Simulation summary

Co(IO$_{3}$)$_{2}$·4H$_{2}$O (P2$_{1}$/c) by r²SCAN+rVV10 → m(Co) 2.57 Bohr magnetons
Ac1 Ba4 Ir3 O12 (C2/m) by r2SCAN meta-GGA → n-type DOS effective mass 7.6 m_0, N$_{C}$ (300 K) 5.2e+20 cm^-3, energy distance to the next-lowest conduction band with the same spin orientation 0.58 eV, m$_{h}$* 3.7 m_0, hole density-of-states effective mass 6.0 m_0, valence band effective density of states N$_{v}$ at 300 K 3.7e+20 cm^-3
Ag1 Ru4 Y5 (P4/mmm) by r2SCAN meta-GGA → Y 4d partial density of states at the Fermi level per eV per Y atom 0.37, Ru 4d partial density of states at the Fermi level per eV per Ru atom 0.42, Ag 4d partial density of states at the Fermi level per eV per Ag atom 0.038
YNi5Sn2 (Immm) by r2SCAN meta-GGA → Sn 5p orbital occupancy per atom 3.0, tin 5p band centre (filled states only, Fermi level at zero) -3.49 eV
Al6 Ta1 Ti1 (P4/mmm) by r2SCAN meta-GGA → DOS at the Fermi level (SOC included) 0.25 per eV per atom, atomization energy per atom with SOC 4.61 eV atom⁻¹
CTAS (Ca$_{3}$Al$_{3}$TaSi$_{2}$O$_{14}$) (P321) by r²SCAN shifted to the HSE06 gap → refractive index at 589 nm (E ⊥ c) 1.74, refractive index at 589 nm for light polarized along c 1.77
N3 V1 Zn2 (Cmc2$_{1}$) by r2SCAN meta-GGA → Zn 3d orbital occupancy per atom 9.9, Zn 3d-band center vs. VBM (occupied states) -5.61 eV, V 3d orbital occupancy per atom 3.2, V 3d-band center vs. VBM (occupied states) -3.12 eV, N 2p orbital occupancy per atom 4.4, N 2p-band center vs. VBM (occupied states) -2.87 eV
Ga1 O4 Zn3 (I-42m) by r2SCAN meta-GGA → ε$_{2}$ at 3 eV excluding the intraband (Drude) term 0.03, ε$_{2}$ at 5 eV excluding the intraband (Drude) term 0.86
As1 Br4 P3 Sr8 (R-3m) by r²SCAN+rVV10 → EFG tensor eigenvalue V$_{zz}$ for As 4.16 ×10²¹ V/m², As-site field-gradient asymmetry parameter 0.00, magnitude of the As quadrupole coupling constant 31.2 MHz, highest-frequency As NQR line 15.6 MHz, EFG tensor eigenvalue V$_{zz}$ for P 1.74 ×10²¹ V/m², P-site field-gradient asymmetry parameter 0.16
Ta4Rh5Ir4 (I4/m) by r2SCAN meta-GGA → EFG tensor eigenvalue V$_{zz}$ for Ta -7.52 ×10²¹ V/m², Ta-site field-gradient asymmetry parameter 0.34, magnitude of the Ta quadrupole coupling constant 576 MHz, highest-frequency Ta NQR line 122 MHz
Ag1 As4 Ca2 Pd3 (P-4m2) by r2SCAN meta-GGA → cell volume per atom 20 Å³ per atom
Ag5 Au2 Zn5 (C2/m) by r2SCAN meta-GGA → calculated E$_{g}$ 0.0 eV
NiCoS4 (P21/c) by r2SCAN meta-GGA → average Bader volume per Ni atom 10.3 Å³, average Bader volume per Co atom 9.9 Å³, average Bader volume per S atom 17.0 Å³
Co1 Sc8 Sn2 (Immm) by r2SCAN meta-GGA → cell volume per atom 22 Å³ per atom
Co2 Ru1 Se12 Ta4 (C2/m) by r²SCAN+rVV10 → d$_{NN}$(Co–Se) 2.36 Å, d$_{NN}$(Ru–Se) 2.44 Å, d$_{NN}$(Ta–Se) 2.52 Å
NpAs (Fm-3m) by r2SCAN meta-GGA → abs(m$_{spin}$) on Np (SOC) 3.47 Bohr magnetons, net μ$_{spin}$ (SOC) 3.77 μB per formula unit
Al1 Np3 O12 Rb2 (C2/m) by r²SCAN+U → total magnetic moment per atom 0.0 μB/atom
Al2 Au7 Zn2 (Imm2) by r2SCAN meta-GGA → real part of the dielectric constant at a wavelength of 633 nm -17, imaginary part of the dielectric function at 633 nm 17
Sr2GaSnBi (Pmmn) by r²SCAN+rVV10 → Ga 4s orbital occupancy per atom 1.2, gallium 4s band centre (filled states only, Fermi level at zero) -6.68 eV, Ga 4p orbital occupancy per atom 2.3, Sn 5s orbital occupancy per atom 1.5, tin 5s band centre (filled states only, Fermi level at zero) -7.13 eV, Sn 5p orbital occupancy per atom 3.4
Cs1 Nb1 S6 (Cc) by r²SCAN+rVV10 → hole effective mass at 16 degrees from the crystallographic c direction 3.8 m_0, m$_{h}$* (16° from a*) 9.1 m_0, hole effective mass along b 16 m_0
Ge1 Ir1 Tm1 (Pnma) by r2SCAN meta-GGA → absorption cross section per unit volume of a small sphere in water from 400 to 700 nm 12 μm²/μm³, absorption cross section per unit volume of a small sphere in water from 700 to 1350 nm 5.2 μm²/μm³
F6 Mn1 V1 (P-1) by r²SCAN+SOC → orbital contribution to the Mn magnetic moment with spins oriented along [0.85 1 −0.51] -0.003 Bohr magnetons, orbital contribution to the V magnetic moment with spins oriented along [0.85 1 −0.51] -0.011 Bohr magnetons, orbital contribution to the Mn magnetic moment with spins oriented along [0.48 −0.73 1] -0.002 Bohr magnetons, orbital contribution to the V magnetic moment with spins oriented along [0.48 −0.73 1] -0.030 Bohr magnetons
K1 Np1 Pd1 Se3 (Cmcm) by r²SCAN+rVV10 → K 3p orbital occupancy per atom 6.0, potassium 3p band centre (filled states only, Fermi level at zero) -13.86 eV, Pd 4d orbital occupancy per atom 9.1, palladium 4d band centre (filled states only, Fermi level at zero) -2.61 eV, Np 6d orbital occupancy per atom 2.4, Np 5f orbital occupancy per atom 4.0
α-strontium manganite (P6$_{3}$/mmc) by HSE06 hybrid DFT → calculated E$_{g}$ 3.5 eV [measured: SrMnO3 (4H hexagonal perovskite, P63/mmc): band gap 2.5 eV (film, UV-Vis transmission)]